When hexagonal close-packed aluminum is calculated with DFT (PBEsol), the lowest optical phonon at the zone centre (negative if imaginary) is 148.0 cm⁻¹. We ran HSE06@PBE on Si$_{2}$GeO$_{6}$ (C222) (under an applied pressure of 20 GPa) and found that its theoretical band gap is 4.74 eV. When HfSnGe$_{2}$O$_{8}$ (Cmm2) (ε$_{biax}$ = -2.4% in the (010) plane) is calculated with DFT (PBEsol), the volume is 10.4 Å³ per atom. When zinc blende ZnO is calculated with RPBE, the volume is 12.7 Å³ per atom. Measurements on ZnO (P63mc) find a volume of 11.90 Å³/atom (293 K, diffraction). We ran optB88-vdW on Sc$_{5}$Sn$_{3}$ (P6$_{3}$/mcm) and found that its density of states within about 0.4 eV of the Fermi level is 0.781 states/eV per atom. We ran GFN1-xTB (tight binding) on In$_{3}$Ga$_{5}$P$_{8}$ (Pm) and found that its volume is 23.6 Å³ per atom. We ran rVV10 on Ta$_{2}$Re$_{2}$SeTe$_{7}$ (P3m1) and found that its formation energy is -0.02 eV per atom. We ran DFT (PBEsol) on Pb3Mo2O7 (I4/mmm) and found that its density of states within about 0.4 eV of the Fermi level is 0.420 states/eV per atom. When a sheet of GaTe (on the lattice of GaSe) is calculated with MS2, the hole mass (harmonic mean over directions) is 0.176 m_e. We ran revPBE+D3(BJ) on SrHgPBr (Pmm2) and found that its volume is 28.5 Å³ per atom. We ran r2SCAN+rVV10 on FeSe (Fm-3m) (remark: not the ground state) and found that its theoretical band gap is 0.00 eV. We ran DFT (PBEsol) on Si5Ge3Sn2 (R3m) (-1.2% uniaxial strain along [0001]) and found that its volume is 23.3 Å³ per atom. When HfZr2Ni3 (Amm2) is calculated with DFT (PBE), the lattice constant a is 12.21 Å, the lattice constant b is 3.281 Å, the lattice constant c is 9.947 Å, the density is 8.951 g/cm³, the mean distance to the nearest neighbour is 2.648 Å and the shortest distance from Zr to its first shell of neighbours is 2.666 Å. We ran DFT (LDA) on GeBi$_{2}$Sb$_{2}$I$_{2}$ (R$\bar{3}$m) and found that its mean electron effective mass is 0.11 electron masses. We ran DFT (PBE) on InGaP2 (P3m1) (-1.6% biaxial strain in the (0001) plane) and found that its strain normal to the (0001) plane is 0.700 %. We ran DFT (PBEsol) on a two-dimensional crystal of SnSe$_{2}$ (tin diselenide) and found that its mean in-plane Young's modulus of the sheet is 59.22 N/m. When cubic antiperovskite Na$_{3}$OCl (ε$_{biax}$ = +1% in the (001) plane) is calculated with MACE-MPA-0+D3(BJ) (machine-learned potential), the volume is 18.5 Å³ per atom. In the lab, unstrained Na3OCl (Pm-3m) shows a volume of 18.18 Å³/atom (diffraction). When VAlN (P4/nmm) is calculated with PET-MAD-S 1.6 (machine-learned potential), the bulk modulus is 170 GPa. When Ba$_{2}$SnPbO$_{6}$ (Fm$\bar{3}$m) (ε$_{biax}$ = +2% in the (001) plane) is calculated with DFT (PBE), the volume is 16.0 Å³ per atom. We ran DFT (PBEsol) on rock-salt LaTe (Fm-3m) and found that its volume is 32.6 Å³ per atom. Measurements on it find a volume of 33.11 Å³/atom (diffraction). When Ge$_{3}$Si$_{3}$N$_{8}$ (Pm) is calculated with MACE-MPA-0 (machine-learned potential), the formation energy is -0.61 eV per atom. When CrNbS$_{2}$Se$_{2}$ (P2/m) (uniaxial [010] strain of +2.4%, laterally clamped) is calculated with vdW-DF2, the net magnetic moment is 0.44 μB per atom. We ran DFT (PBEsol) on ZrMoC$_{2}$ (P4/mmm) (ε$_{biax}$ = +1.5% in the (001) plane, all other strains zero) and found that its density of states within about 0.2 eV of the Fermi level is 0.435 states/eV per atom, its mean Fermi velocity is 6.178 10⁵ m/s and its mean in-plane stress, positive in tension is 10.21 GPa. When Na$_{2}$PdC$_{2}$ (P$\bar{3}$m1) is calculated with DFT (PBEsol), the density is 3.268 g/cm³, the mean distance to the nearest neighbour is 1.952 Å, the lattice constant a is 4.453 Å, the lattice constant c is 5.220 Å and the mean distance from the Na site to its 12 nearest neighbours is 3.038 Å. Experiment gives Na2PdC2 (P-3m1) a = 4.464 Å (powder diffraction). We ran HSE06@PBE on Li$_{6}$O$_{2}$ClBr (P4/mmm) and found that its theoretical band gap is 6.21 eV. When a two-dimensional crystal of ZrSnS$_{4}$ is calculated with DFT (PBEsol), the ionization potential is 6.52 eV. We ran MACE-MPA-0+D3(BJ) (machine-learned potential) on a two-dimensional crystal of WS$_{2}$ (tungsten disulfide) (+1% in-plane uniaxial strain perpendicular to the shortest lattice vector) and found that its lowest optical phonon at the zone centre (negative if imaginary) is 265.6 cm⁻¹. We ran DFT (PBEsol) on MgCl$_{2}$ (magnesium chloride) (P4$_{2}$/mnm) and found that its theoretical band gap is 4.57 eV. Experimentally, MgCl2 (R-3m) has a band gap of 7.5 eV (estimated from Cl K X-ray emission and absorption spectra). When Y3VO7 (C2221) is calculated with PBE+U, the formation energy is -3.53 eV per atom. When V$_{2}$SeTe$_{3}$ (P3m1) is calculated with rev-vdW-DF2, the net magnetic moment is 0.29 μB per atom. When RuIrNiSi$_{6}$ (Imm2) is calculated with RPBE, the density of states within about 0.2 eV of the Fermi level is 0.361 states/eV per atom. We ran DFT (PBEsol) on Pd2Si (P63/mmc) (at 16 GPa) and found that its density of states within about 0.2 eV of the Fermi level is 0.400 states/eV per atom.